crystal; symmetry; case; functional; result; experiment
GeSi5; Amm2; C on the Ge site (CGe), substituted fraction x = 1/12; M06-SX; "calculated largest gap near E_F 0.837 eV; calculated E_gap (HOMO-LUMO) 0.837 eV"; -
I4MgV; R-3m; Sr on the Mg site (Sr_Mg), substituted fraction x = 1/4; HSE06+D3(BJ); "calculated largest gap near E_F 3.695 eV; calculated E_gap (HOMO-LUMO) 3.695 eV; total spin moment per cell 12 Bohr magnetons; maximum spin magnetic moment on a single atom 2.851 Bohr magnetons"; -
CaSO4; P6422; Se substituting for S, 1 in 6; PBEsol; "calculated largest gap near E_F 4.411 eV; calculated E_gap (HOMO-LUMO) 4.411 eV"; -
NbS3-I; P-1; Si substituting for S (site 4 of 6), 1 in 24; DSH; "calculated largest gap near E_F 1.015 eV; calculated E_gap (HOMO-LUMO) 1.015 eV"; undoped NbS3 (P-1): band gap = 1.0 eV (photoconduction edge)